{"formula": "In4(P2S6)3", "sg": "P21/c", "case": "on the r2SCAN+rVV10 structure", "xc": "LC-ωPBE", "calculated band gap [eV]": 7.55}
{"formula": "Yb2Ni12P7", "sg": "P-6", "xc": "DFT (PBE)", "spin moment of Ni [μB]": 0.00}
{"formula": "B10Ba2O17", "sg": "P-1", "xc": "HSE06+D3", "calculated least direct gap [eV]": 7.85}
{"formula": "Pt2Si", "sg": "I4/mmm", "xc": "optB88-vdW", "formation energy [eV/atom]": -0.64, "experiment": "formation enthalpy -213 kJ/mol (298 K)"}
{"formula": "BiCsGeS4", "sg": "P21/c", "xc": "DFT-LDA", "lattice constant a [Å]": 6.470, "lattice constant b [Å]": 6.682, "lattice constant c [Å]": 18.707, "cell angle β [degrees]": 112.63}
{"formula": "euclase (AlBeHO5Si)", "xc": "HSE06 hybrid DFT", "bulk modulus [GPa]": 157, "experiment": "bulk modulus 159 GPa (euclase, single crystal, isothermal, pressure derivative assumed 4, static compression)"}
{"formula": "β-BFe", "sg": "Pnma", "xc": "BLYP", "bulk modulus [GPa]": 252, "experiment": "bulk modulus 248 GPa (powder, X-ray diffraction in a diamond anvil cell to 24 GPa)"}
{"formula": "CsGdTe3Zn", "sg": "Cmcm", "xc": "vdW-DF-cx", "remark": "in its own antiferromagnetic order", "net magnetic moment [μB/atom]": 0.00}
{"formula": "2H-MoSe2", "sg": "P63/mmc", "xc": "BEEF-vdW", "isotropic shear modulus [GPa]": 20.3, "isotropic Young's modulus [GPa]": 49.4, "isotropic Poisson's ratio": 0.214, "elastic constant C11 [GPa]": 152, "elastic constant C12 [GPa]": 35.3, "elastic constant C13 [GPa]": 3.1, "experiment": "C11 191 GPa (single crystal, micro-Brillouin light scattering), C12 49 GPa (single crystal, micro-Brillouin light scattering)"}
{"formula": "FeCr2O4", "sg": "Fd-3m", "xc": "PBE+D3", "remark": "D3 may have made this false", "isotropic shear modulus [GPa]": 58.5, "isotropic Young's modulus [GPa]": 159, "isotropic Poisson's ratio": 0.357, "elastic constant C11 [GPa]": 244, "elastic constant C12 [GPa]": 157, "elastic constant C13 [GPa]": 157, "experiment": "shear modulus 104.9 GPa (chromite, spinel, single crystal, 298 K), C11 322 GPa (chromite, spinel, single crystal, 298 K), C12 143.7 GPa (chromite, single crystal, 298 K)"}
{"formula": "A15 SiV3", "sg": "Pm-3n", "xc": "PBE+D3", "net magnetic moment [μB/atom]": 0.00}
{"formula": "β-Ga2O3", "sg": "C2/m", "case": "structure from r2SCAN relaxation", "xc": "G₀W₀@r2SCAN, plus r2SCAN's shift by spin-orbit coupling", "calculated band gap [eV]": 4.84, "experiment": "band gap 4.85 eV (β, approximate)"}
{"formula": "Mo3Sb7", "sg": "Im-3m", "xc": "optB88-vdW", "net magnetic moment [μB/atom]": 0.00}
{"formula": "YB6", "sg": "Pm-3m", "xc": "r2SCAN0", "volume [Å³/atom]": 9.7}
{"formula": "B1 ClNa", "xc": "DFT-LDA", "volume [Å³/atom]": 20.4, "experiment": "volume 22.19 Å³/atom (diffraction)"}
{"formula": "ClFeO", "sg": "Pmmn", "xc": "HSE06+D3", "lattice constant a [Å]": 3.295, "lattice constant b [Å]": 3.752, "lattice constant c [Å]": 7.917, "experiment": "a = 3.79 Å (on the paper's own axes)"}